Ru-Co-Ni compound Ru6CoNi [Pm-3] / SevenNet-l3i5 (machine-learned potential) (remark: without LO-TO splitting) / ω_max(Γ): 300 cm-1
Mn-Co-Fe compound MnCoFe2 [P4/mmm], +1.5% axial strain along [001] at fixed cross-section / PBEsol / orbital moment m_orb of the most strongly magnetic element: 0.050 μB / σ (uniaxial, tension positive): 4.544 GPa
Zr4GeCdC2 [P-6m2] / LDA (VWN) / density of states within about 0.2 eV of the Fermi energy: 0.533 states/eV per atom
Nb2Ti3V4 [P-3m1], +1% biaxial strain in the (0001) plane / r²SCAN+SOC / mean atomic volume: 15.7 Å3/atom
dry ice (CO2), under an applied pressure of 1 GPa / PET-OMAD-S+D3(BJ) (machine-learned potential) / mean atomic volume: 13.2 Å3/atom [experimental value: CO2 (Pa-3) at ambient pressure: volume 14.82 Å³/atom (150 K, diffraction)]
NiCu6Zn [P4/mmm] / SevenNet-0 (machine-learned potential) (remark: without LO-TO splitting) / ω_max(Γ): 235 cm-1
GaAl4BP6 [Cm] / LDA (remark: doubtful: it includes the strain energy of another functional's geometry) / formation enthalpy: -0.42 eV per atom
Ag2HfSeO6 [Fm-3m], on the lattice of Ag2HfTeO6 / r2SCAN / computed direct band gap: 1.113 eV
indium aluminum gallium arsenide (In8AlGaAs10) [Cm] / r2SCAN / mean atomic volume: 27.2 Å3/atom
TiNbSb [Pnma] / PBEsol (remark: without LO-TO splitting) / ω_max(Γ): 278 cm-1
scandium yttrium gallium nitride (ScY2GaN4) [Cmmm] / SevenNet-l3i5 (machine-learned potential) / min. optical phonon freq. at Γ (imag. as negative): -113.2 cm-1
TiSeTe [P3m1] / LDA / density of states within about 0.2 eV of the Fermi energy: 0.449 states/eV per atom / mean Fermi speed: 3.468 10⁵ m/s
Ba2Sc2O5 [P4/mmm], at 20 GPa / HSE06 / bulk modulus: 194 GPa
Ni-Ag-Cu-In compound Ni2AgCu2In [P-6m2] / r2SCAN / 589 nm reflectivity: 57.31 % / real part of the complex refractive index at 589 nm: 2.238 / imaginary part of the refractive index at 589 nm: 3.238 / real part of the complex refractive index at 193 nm: 1.232 / imaginary part of the refractive index at 193 nm: 1.920
Ta-W-Cu compound TaW3Cu2 [Cmmm] / HSE06 / mean atomic volume: 15.0 Å3/atom
W2VS4Se2 [P3m1], ferromagnetically ordered / HSE06+D3(BJ) / maximum atom-resolved spin moment: 1.227 μB
Ga2Sb4N3P3 [P3m1] / PBEsol / mean atomic volume: 19.8 Å3/atom
Cs2Ba2AsSb [P4mm] / HSE06 / computed direct band gap: 1.618 eV
In5Al3P4Sb4 [R3m] / HSEsol / mean atomic volume: 27.3 Å3/atom
Li-Nb-Ir-Ga compound LiNbIrGa [F-43m] / vdW-DF-C09 / mean atomic volume: 14.3 Å3/atom
TaNbI6Br2 [C2], uniaxial [010] strain of -1.5% / HSE06+D3 / computed direct band gap: 0.812 eV / energy relative to the unstrained structure: 1.810 meV per atom / σ (uniaxial, tension positive): -1.055 GPa
molybdenum gallium silicide (Mo2Ga3Si) [Fdd2] / r2SCAN / density ρ: 6.906 g cm⁻³ / mean NN distance: 2.590 Å / unit-cell edge length a: 5.221 Å / b lattice parameter: 17.04 Å / c: 9.282 Å / ⟨d_NN⟩ (Mo site, 10-fold coordination): 2.649 Å
C10H6Ga2F4N4 [C2/m], uniaxial [001] strain of -1.5% / r²SCAN+D3(BJ) / computed E_gap: 4.10 eV
Au-Li compound Au4Li3 [Immm] / r2SCAN / density ρ: 12.35 g cm⁻³ / mean NN distance: 2.715 Å / unit-cell edge length a: 2.831 Å / b lattice parameter: 3.775 Å / c: 20.35 Å / ⟨d_NN⟩ (Li site, 12-fold coordination): 2.800 Å
Mn-Au-Ni compound Mn2Au4Ni3 [C2/m] / HSE06 / formation enthalpy: -0.24 eV per atom
L1₂-ordered Pt3Ag, uniaxial [110] strain of -1% / LDA (remark: doubtful) / density of states within about 0.2 eV of the Fermi energy: 0.945 states/eV per atom
Ga8As7Sb [I-42m] / SOGGA / mean atomic volume: 23.1 Å3/atom
Ca2WSeO8 [P2/c] / HSE06 / computed E_gap: 5.85 eV
V-Cr-Os-Ru compound V6CrOsRu4 [Immm] / r2SCAN / mean atomic volume: 13.2 Å3/atom
MnRuBr6 [C2/m], -0.8% biaxial strain in the (010) plane / rev-vdW-DF2 / mean atomic volume: 25.9 Å3/atom
C4H7I2NS2 [Cc], at 10 GPa / HISS / computed direct band gap: 3.478 eV / hole conductivity effective mass (directional harmonic mean): 1.534 mₑ
TlZnSbBr6 [P312], in the unit cell of TlCdSbBr6 / PET-OMAD-S (machine-learned potential) / elastic stiffness constant C44: 5.33 GPa / Voigt-Reuss-Hill Poisson ratio ν_VRH: 0.324 / polycrystalline P-wave velocity: 2.111 km s⁻¹ / isotropic aggregate V_S: 1.078 km s⁻¹ / Debye temperature derived from elastic moduli: 110.2 K